Calculated properties

Within PET-OMAD-S (machine-learned potential), In4AlP5 [R3m] (remark: without LO-TO splitting) is found to have a highest-frequency Γ mode without LO–TO splitting of 427 cm-1.
Ba2AlTaO6 [Fm-3m] was studied in rSCAN, where its cell volume per atom equals 13 Å3/atom.
InGa5PAs5 [Pmm2] was studied in DFT (r2SCAN) (remark: without LO-TO splitting), where its highest-frequency Γ mode without LO–TO splitting equals 351 cm-1.
Within HSE03, TiNb5 [Cmmm] (under 2.5 GPa pressure) is found to have a density of electronic states g(E) within roughly 0.2 eV on either side of the Fermi level of 1.213 states/eV per atom.
Ga9NAs8 [P31m] ((10-10)-plane biaxial strain: +2.4%) was studied in DFT (r2SCAN), where its lattice parameter c equals 9.819 angstrom, its density equals 5.208 g/cm^3, its average nearest-neighbor distance equals 2.324 angstrom, its d_min(N–first shell) equals 2.062 angstrom, its d_max from N to its first coordination shell equals 2.093 angstrom and its out-of-plane strain normal to (10-10) equals -1.162 %.
Within PET-OMAD-S (machine-learned potential), Pt3Pd [I4/mmm] is found to have a minimum optical phonon frequency ω_min at the Γ point (imaginary modes negative) of 109.0 cm-1.
Within r²SCAN+D3(BJ)-ATM, Zn2GeSe4 [I-42m] is found to have a one-third of the trace of the high-frequency dielectric tensor of 6.699 and a mean long-wavelength refractive index of 2.588.
Within mBEEF, TaIr5 [Cmmm] (+1.5% biaxial strain in the (001) plane) is found to have a density of electronic states g(E) within roughly 0.2 eV on either side of the Fermi level of 0.593 states/eV per atom, a strain energy Es of 12.80 meV per atom and a mean in-plane normal stress in the tension-positive convention of 9.549 GPa.
Within DFT (r2SCAN), InGaS2 [I4/mcm] is found to have a density of electronic states g(E) within roughly 0.2 eV on either side of the Fermi level of 0.047 states/eV per atom.
Within DFT (r2SCAN), Sb4Al4NAs7 [R3m] is found to have a formation enthalpy of -0.1 eV atom⁻¹.
L12 Mn3Ge [Pm-3m] (uniaxial strain ε = -2.4% along [001]) was studied in CHGNet 0.3.0 (machine-learned potential), where its minimum optical phonon frequency ω_min at the Γ point (imaginary modes negative) equals -76.52 cm-1.
In experiments on NbO (Pm-3m), the volume is 12.44 Å³/atom (diffraction). Within hybrid DFT (HSE06), NbO [P4/nmm] is found to have a cell volume per atom of 12 Å3/atom.
Zr3ZnPtNiAl3 [P-6] was studied in DFT (r2SCAN) (remark: doubtful: the average over energy may be far from the value at the Fermi level itself, and can even change the other way), where its density of electronic states g(E) within roughly 0.2 eV on either side of the Fermi level equals 0.405 states/eV per atom.
When unstrained Ga2Se3 (Cc) is measured, the volume is 24.56 Å³/atom (diffraction). Within PBEsol+D3(BJ), Ga2Se3 [I4_1md] ((001)-plane biaxial strain: +1.2%) is found to have a cell volume per atom of 27 Å3/atom.
In4P3Sb [Amm2] was studied in LC-ωPBE, where its cell volume per atom equals 26 Å3/atom.
Within DFT (r2SCAN), Tl2ZrF6 [P-3m1] is found to have a static dielectric constant ε0 of 28.
Within hybrid DFT (HSE06), CsRb3Te2 [P-4m2] is found to have a density of 3.290 g/cm^3, an average nearest-neighbor distance of 3.741 angstrom, a cell length a of 6.127 angstrom, a lattice parameter c of 8.665 angstrom and an average nearest-neighbor distance at the 8-coordinate Te site of 3.752 angstrom.
Within hybrid DFT (HSE06), KNa2Au3As2 [R-3m] is found to have a cell volume per atom of 25 Å3/atom.
Within DFT (PBEsol), FeB2 [P6_3/mmc] is found to have a theoretical energy gap of 0.0 eV.
Mg2Hg2Se3Te [R3m] ((11-20)-plane biaxial strain: -1%) was studied in DFT (r2SCAN), where its cell length a equals 4.366 angstrom, its lattice parameter c equals 42.12 angstrom, its density equals 5.778 g/cm^3, its average nearest-neighbor distance equals 2.616 angstrom, its d_min(Se–first shell) equals 2.560 angstrom and its d_max from Se to its first coordination shell equals 2.684 angstrom.
VWCr2 [Fm-3m] was studied in HSEsol, where its density of electronic states g(E) within roughly 0.2 eV on either side of the Fermi level equals 0.476 states/eV per atom and its average electron speed at the Fermi level equals 6.266 10⁵ m/s.
Sr2MnO3 [Immm] was studied in DFT (PBEsol), where its formation enthalpy equals -2.4 eV atom⁻¹.
Within DFT (PBEsol), MoAl2 [Cmcm] is found to have a Debye temperature from elastic constants of 579.0 K.
GaAlAsSb [R3m] was studied in DFT (r2SCAN), where its formation enthalpy equals -0.3 eV atom⁻¹.